Simulation summary

crystal & symmetry & system & functional & result & experiment \\
\hline
Cu$_{3}$MoCl$_{6}$ & P31m, no. 157 & - & r2SCAN+rVV10 & magnetic moment per atom 0.00 μB/atom & - \\
V$_{3}$FeB$_{2}$ & Pmm2, no. 25 & - & r²SCAN & D$_{calc}$ 6.22 g/cc; cohesive energy E$_{c}$ 5.77 eV per atom; D(E$_{F}$) 0.466 per eV per atom & - \\
AlOF (aluminum oxyfluoride) & Pmmn, no. 59 & - & r2SCAN+rVV10 & magnetic moment per atom 0.00 μB/atom & - \\
PdAu2O4 & Immm & - & HSE & computed E$_{gap}$ 1.37 eV & - \\
W$_{2}$Ni$_{3}$Si & R-3m, no. 166 & - & GGA-PBE & K$_{0}$ 270 GPa & - \\
Sc$_{2}$Ni & Fddd, no. 70 & nonmagnetic calculation & GGA-PBE & formation enthalpy -0.32 eV per atom & - \\
Na2W5O15 & I4mm & no spin & r²SCAN & cell volume per atom 13.2 A^3/atom & - \\
Gd$_{2}$BeB$_{2}$C$_{2}$ & Cmmm, no. 65 & - & r²SCAN & maximum magnetic moment on an individual atom 6.96 Bohr magnetons; net magnetization 1.80 T; magnitude of the spin polarization at the Fermi level 3 %; energy gain of the FM state over the most stable alternative spin configuration 3 meV per magnetic atom & - \\
CsKSbCl$_{6}$ & P-1, no. 2 & - & HSEsol & cell volume per atom 30.8 A^3/atom & - \\
Li$_{7}$Si$_{2}$O$_{6}$(AsO$_{4}$) & Pmn2$_{1}$, no. 31 & - & r²SCAN & cell volume per atom 10.0 A^3/atom & - \\
Ta$_{3}$CAs & Pnma, no. 62 & - & a learned potential, which relaxed it where DFT didn't & MLIP-relaxed volume 14.55 A^3/atom; formation energy from geometry optimization with a machine learning interatomic potential alone -0.619 eV per atom; energy above hull (E$_{hull}$) from relaxation with only a machine learning interatomic potential 86 meV/atom & - \\
SrEuCrNbO6 & F-43m & - & r²SCAN & magnetic moment per atom 0.40 μB/atom & - \\
CsMnO(TeO$_{3}$) & C2/m, no. 12 & - & r2SCAN+U & cell volume per atom 18.5 A^3/atom & - \\
β′-molybdenum trioxide & - & - & r2SCAN+U & cell volume per atom 13.4 A^3/atom & volume = 13.34 Å³/atom (diffraction) \\
SrPtO3 & R-3 & - & HSE & computed E$_{gap}$ 3.07 eV & - \\
Cs$_{4}$K$_{2}$Ni$_{2}$O$_{7}$ & P-1, no. 2 & - & r2SCAN+rVV10 & computed minimum direct energy gap 0.31 eV & - \\
D022 VNi$_{3}$ & - & - & r²SCAN & cell volume per atom 10.8 A^3/atom & volume = 11.14 Å³/atom (diffraction) \\
Bi$_{2}$O$_{2}$Se (bismuth oxyselenide) & R-3, no. 148 & - & r2SCAN+D4 & formation enthalpy -1.05 eV per atom & Bi2O2Se (I4/mmm): formation enthalpy = -437.7 kJ/mol (298 K, temperature dependence of measured decomposition pressure) \\
Mg$_{2}$Nb$_{4}$O$_{7}$ & P4/mmm, no. 123 & - & GGA-PBE & cell volume per atom 11.7 A^3/atom & - \\
KTaO3 & Fd-3m & - & r²SCAN & magnetic moment per atom 0.00 μB/atom & - \\
V$_{3}$Cr$_{2}$Al$_{2}$C$_{3}$ & R-3m, no. 166 & - & r²SCAN & D$_{calc}$ 5.11 g/cc; formation energy with respect to competing phases 49 meV/atom; cohesive energy E$_{c}$ 5.51 eV per atom; D(E$_{F}$) 0.57 per eV per atom & - \\
Fe$_{2}$Mo$_{2}$O$_{5}$F$_{3}$ & Amm2, no. 38 & - & r2SCAN+U & formation enthalpy -2.13 eV per atom & - \\
Zr$_{3}$Ti$_{4}$Al$_{2}$ & P6$_{3}$/mmc, no. 194 & - & r²SCAN & cell volume per atom 19.0 A^3/atom & - \\
TlCoCl3 & R-3c & transition: Néel & r2SCAN+U fit to orders, mean field & mean-field Néel temperature T_N from energy mapping 276 K & - \\